| Crystal | Symmetry | System | Functional | Remark | Heat of formation [eV atom⁻¹] | experimental value |
|---|---|---|---|---|---|---|
| potassium niobium oxide (KNbO3) | #38 | initial structure: Pm | BLYP | doubtful: it includes the strain energy of another functional's geometry | -2.55 | formation enthalpy = -1336 kJ/mol (orthorhombic perovskite, powder, 298 K, oxide melt solution calorimetry with thermochemical cycle) |
| Mn-Fe-Pt-Co compound MnFe2PtCo8 | #25 | - | PBEsol | - | 0.02 | - |
| bismuth scandium oxide (BiScO3) | #62 | - | SevenNet-l3i5+D3(BJ) (machine-learned potential) | - | -2.46 | - |
| C15 ScAl2 | #227 | - | SCAN | doubtful: it includes the strain energy of another functional's geometry | -0.52 | formation enthalpy = -141.6 kJ/mol, or -0.4892 eV/atom (reaction calorimetry) |
| Al-Cu compound AlCu | #221 | - | PBEsol | doubtful: it includes the strain energy of another functional's geometry | -0.16 | AlCu (C2/m): formation enthalpy = -9.8 kcal/mol (298 K) |
| hafnium tantalum aluminum carbide (HfTa3Al2C2) | #156 | - | r²SCAN+rVV10 | doubtful: it includes the strain energy of another functional's geometry | -0.67 | - |
| Co-Ag-Cu compound CoAgCu3 | #107 | - | PBEsol | - | 0.15 | - |
| Pd2Te2SeS | #156 | P3m1-type order, 38% pairs of dissimilar atoms | r2SCAN | doubtful: it includes the strain energy of another functional's geometry | -0.27 | - |